Simulation summary

CsH2I3 (space group P-1) by r2SCAN+rVV10 => atomic volume 35 Å³/atom
TaNb5W2 (space group I4/mmm) by r²SCAN => atomic volume 17 Å³/atom
Ba2CaC6O6N6 (space group R-3) by r²SCAN => atomic volume 12 Å³/atom; vs lab value: volume 12.32 Å³/atom (153 K, diffraction)
KTl2In3F12 (space group R-3m) by r²SCAN => atomic volume 18 Å³/atom
MnB (space group Cmcm) by r²SCAN => atomic volume 8 Å³/atom; vs lab value: MnB (Pnma): volume 8.59 Å³/atom (300 K, diffraction)
Sc3NiGe3 (space group C2/m) by r²SCAN => atomic volume 18 Å³/atom
Ba4BiSbO (space group Cmcm) by r2SCAN+rVV10 => atomic volume 36 Å³/atom
Y2RuZn4 (space group P4/nmm) by r²SCAN => atomic volume 18 Å³/atom
BaAgPb2F8 (space group P-1) by r²SCAN => atomic volume 17 Å³/atom
RbAgUTe3 (space group Cmcm) by r2SCAN+rVV10 => atomic volume 34 Å³/atom
Cs3Cr2Br9 (space group P63/mmc) by r2SCAN+U+rVV10 => atomic volume 32 Å³/atom; vs lab value: volume 32.60 Å³/atom (diffraction)
Rb3LiCu2Br8 (space group C2/m) by r2SCAN+U+rVV10 => atomic volume 31 Å³/atom
BiSc4Te3 (space group Cmmm) by r2SCAN+rVV10 => atomic volume 26 Å³/atom
SrPbCdO2Br2 (space group Cm) by r²SCAN => atomic volume 23 Å³/atom
InAsO4 (space group Cmcm) by r²SCAN => atomic volume 13 Å³/atom
Rb4NaTl3Br8 (space group R-3m) by r2SCAN+rVV10 => atomic volume 37 Å³/atom